L12 NbRu3, Mn substituting for Nb, 1/8 substitution by HSE06 hybrid DFT (remark: doubtful: it includes the strain energy of another functional's geometry) -> substitution energy 1.6 eV
Cu5Si (space group P-62m), (10-10) surface, 3.8 Å film by r2SCAN meta-GGA -> average nearest-neighbor distance 2.416 Å, distance between the top and bottom atomic planes of the slab 2.383 Å, shortest nearest-neighbor distance 2.379 Å
YAuBi2 intermetallic (space group P4/nmm) by mTASK -> N(E) within ~0.2 eV of EF 0.353 states/eV per atom
silver mercury selenide Ag2HgSe2 (space group C2/m), neutral Hg interstitial, 35 atoms per supercell, pure elements as reference by PET-MAD-S 1.6 (machine-learned potential) -> formation enthalpy 0.9 eV
MoRhCo2 intermetallic (space group P3m1), (11-20)-oriented surface, film thickness 5.3 Å by HSE06 hybrid DFT -> net spin moment 1.1 μ_B/atom
Li4SSe (space group P4/mmm) by DFT (PBEsol) -> static dielectric constant 8
ScPdGa intermetallic (space group P-6m2), neutral vacant Sc site, 36 atoms per supercell, pure elements as reference by SevenNet-0 (machine-learned potential) -> formation enthalpy 2.3 eV
iridium antimonide IrSb2 (space group P2_1/c) by HSE12 -> computed bandgap 0.9 eV [experiment: band gap 0.98 eV (polycrystal, from high-temperature transport measurements)]
niobium molybdenum aluminum carbide Nb3MoAl2C2 (space group P3m1) by N12 -> N(E) within ~0.4 eV of EF 0.399 states/eV per atom
zirconium iron osmium boride ZrFe2OsB2 (space group Cmmm) by r2SCAN meta-GGA -> net spin moment 0.6 μ_B/atom
Ni3Co intermetallic (space group P6_3/mmc) by MACE-MPA-0 (machine-learned potential) -> bulk modulus B0 214 GPa
FeRhCoGa intermetallic (space group F-43m), (110)-oriented surface, film thickness 6.2 Å by r2SCAN meta-GGA -> net spin moment 1.3 μ_B/atom